Formula; Symmetry; System; expt.; Method; Remark; Result
Hf4MoSi3; I4/mcm; +0.8% biaxial strain in the (110) plane; -; r²SCAN; -; "cell parameter a 10.31 angstrom; c-axis length 5.229 angstrom; theoretical density 10.68 g cm⁻³; average nearest-neighbor distance 2.669 angstrom; d_min(Hf–first shell) 2.722 angstrom; longest Hf bond length in the first coordination shell 3.408 angstrom"
La₄RuAu₃; Pmm2, No. 25; -; -; GGA-PBEsol; -; "cell parameter a 3.997 angstrom; cell length b 4.712 angstrom; c-axis length 10.85 angstrom; theoretical density 10.13 g cm⁻³; average nearest-neighbor distance 2.897 angstrom"
In₅GaAlAs₇; R3m, No. 160; -; -; r²SCAN; -; "cell parameter a 3.936 angstrom; c-axis length 67.97 angstrom; theoretical density 6.530 g cm⁻³; average nearest-neighbor distance 2.760 angstrom"
CaClI; C2/m; -; -; r2SCAN+D3(BJ); -; "cell parameter a 13.92 angstrom; cell length b 4.322 angstrom; c-axis length 7.340 angstrom; theoretical density 3.262 g cm⁻³; average nearest-neighbor distance 2.866 angstrom; β angle of the conventional unit cell 111.1 degrees"
C4H10Cl2N10Zn; C2/c; -; a = 13.358, b = 9.694, c = 10.999 Å (single crystal, 120 K, single-crystal X-ray diffraction, on the paper's own axes); HSE06+D3; -; "cell parameter a 13.43 angstrom; cell length b 9.722 angstrom; c-axis length 10.95 angstrom; theoretical density 1.865 g cm⁻³; average nearest-neighbor distance 1.248 angstrom; β angle of the conventional unit cell 123.5 degrees"
C7H3ClN2O2; P-1; +0.8% uniaxial strain along [010]; C7H3ClN2O2 (P-1): a = 7.226, b = 7.761, c = 7.797 Å (single crystal, 294 K, single-crystal X-ray diffraction, on the paper's own axes); HSE06+D3; -; "cell parameter a 7.155 angstrom; cell length b 7.753 angstrom; c-axis length 7.720 angstrom; theoretical density 1.593 g cm⁻³; average nearest-neighbor distance 1.222 angstrom; d_min(O–first shell) 1.221 angstrom"
PtSSe; P3m1, No. 156; +3% biaxial strain in the (0001) plane; -; r2SCAN+rVV10; -; "cell parameter a 3.748 angstrom; c-axis length 19.61 angstrom; theoretical density 8.523 g cm⁻³; average nearest-neighbor distance 2.475 angstrom; d_min(Pt–first shell) 2.439 angstrom; longest Pt bond length in the first coordination shell 2.520 angstrom"
TiVRh; P2/c, No. 13; -; -; r²SCAN; -; "cell parameter a 6.054 angstrom; cell length b 6.194 angstrom; c-axis length 9.681 angstrom; theoretical density 7.775 g cm⁻³; average nearest-neighbor distance 2.540 angstrom; β angle of the conventional unit cell 108.3 degrees"
YScAu₂Si₂; P3m1, No. 156; at 12 GPa; -; r²SCAN; -; "cell parameter a 4.203 angstrom; c-axis length 6.824 angstrom; theoretical density 9.287 g cm⁻³; average nearest-neighbor distance 2.591 angstrom; d_min(Y–first shell) 2.859 angstrom; longest Y bond length in the first coordination shell 3.417 angstrom"
Sr₂Sn₃O₈; C2/m, No. 12; -; -; HSE; -; "cell parameter a 11.93 angstrom; cell length b 6.430 angstrom; c-axis length 5.405 angstrom; theoretical density 5.633 g cm⁻³; average nearest-neighbor distance 2.119 angstrom; β angle of the conventional unit cell 110.4 degrees"
Sr₂RuFeO₆; C2/m, No. 12; -; -; HSE; doubtful: a label or description may not fit the structure that was computed; cell parameter a 9.586 angstrom
Sn2Ge9Si5; R3m; -; -; r²SCAN; -; "cell parameter a 4.033 angstrom; c-axis length 79.35 angstrom; theoretical density 4.597 g cm⁻³; average nearest-neighbor distance 2.440 angstrom"
Tl₂ZnF₄; I4/mmm, No. 139; +2% biaxial strain in the (001) plane; unstrained Tl2ZnF4 (K2NiF4 type, I4/mmm): a = 4.105, c = 14.1 Å; HSE; -; "cell parameter a 4.233 angstrom; c-axis length 13.92 angstrom; theoretical density 7.327 g cm⁻³; average nearest-neighbor distance 2.292 angstrom; d_min(Tl–first shell) 2.932 angstrom; longest Tl bond length in the first coordination shell 2.993 angstrom"
GeTa₄C₄Sn; I4̄, No. 82; -; -; r²SCAN; -; "cell parameter a 7.941 angstrom; c-axis length 5.115 angstrom; theoretical density 9.918 g cm⁻³; average nearest-neighbor distance 2.127 angstrom"
C₅H₄N₂Se₂; P2₁/m, No. 11; +2% biaxial strain in the (010) plane; -; r2SCAN+D3(BJ); -; "cell parameter a 6.944 angstrom; cell length b 5.581 angstrom; c-axis length 8.365 angstrom; theoretical density 2.626 g cm⁻³; average nearest-neighbor distance 1.260 angstrom; d_min(H–first shell) 1.024 angstrom"
Sr4Ga6O12S; I-43m; -; -; r²SCAN; -; "cell parameter a 9.513 angstrom; theoretical density 3.830 g cm⁻³; average nearest-neighbor distance 1.991 angstrom"
orthorhombic InVO₄; -; +2% biaxial strain in the (001) plane; "InVO4 (Cmcm): a = 5.733, b = 8.501, c = 6.559 Å (powder XRD, on the paper's own axes); unstrained InVO4 (phase not stated): density = 4.61 g/cm³ (crystalline phase)"; HSE; -; "cell parameter a 5.834 angstrom; cell length b 8.754 angstrom; c-axis length 6.559 angstrom; theoretical density 4.556 g cm⁻³; average nearest-neighbor distance 1.775 angstrom; d_min(In–first shell) 2.158 angstrom"
Hf4MnFe3; P4/mmm; at 8 GPa; -; r²SCAN; -; "cell parameter a 3.083 angstrom; c-axis length 12.37 angstrom; theoretical density 13.23 g cm⁻³; average nearest-neighbor distance 2.661 angstrom; d_min(Hf–first shell) 2.650 angstrom; longest Hf bond length in the first coordination shell 2.696 angstrom"
Ag₃NbS₃Se; R3m, No. 160; -; -; GGA-PBEsol; -; "cell parameter a 8.526 angstrom; c-axis length 10.10 angstrom; theoretical density 4.634 g cm⁻³; average nearest-neighbor distance 2.407 angstrom"
Si5S6; C2/m; -; -; r²SCAN; -; "cell parameter a 6.232 angstrom; cell length b 10.73 angstrom; c-axis length 6.262 angstrom; theoretical density 2.776 g cm⁻³; β angle of the conventional unit cell 108.1 degrees"
V₈Ta; I4/mmm, No. 139; -; -; r²SCAN; -; "cell parameter a 9.093 angstrom; c-axis length 3.022 angstrom; theoretical density 7.821 g cm⁻³; average nearest-neighbor distance 2.534 angstrom; d_min(Ta–first shell) 2.707 angstrom; longest Ta bond length in the first coordination shell 3.078 angstrom"
Rb₂AgBr₇; I4/mmm, No. 139; -; -; HSE; -; "cell parameter a 8.099 angstrom; c-axis length 11.41 angstrom; theoretical density 3.718 g cm⁻³; average nearest-neighbor distance 2.801 angstrom"
MoWO6; P4mm; -1.6% uniaxial strain along [110]; -; r²SCAN; -; "cell parameter a 5.249 angstrom; c-axis length 4.056 angstrom; theoretical density 5.584 g cm⁻³; average nearest-neighbor distance 1.802 angstrom; d_min(Mo–first shell) 1.704 angstrom; longest Mo bond length in the first coordination shell 1.902 angstrom"
Zr₇C₃N₄; R3̄m, No. 166; -1% uniaxial strain along [11-20]; -; r²SCAN; -; "cell parameter a 3.284 angstrom; c-axis length 56.36 angstrom; theoretical density 6.957 g cm⁻³; average nearest-neighbor distance 2.290 angstrom; d_min(C–first shell) 2.281 angstrom; longest C bond length in the first coordination shell 2.358 angstrom"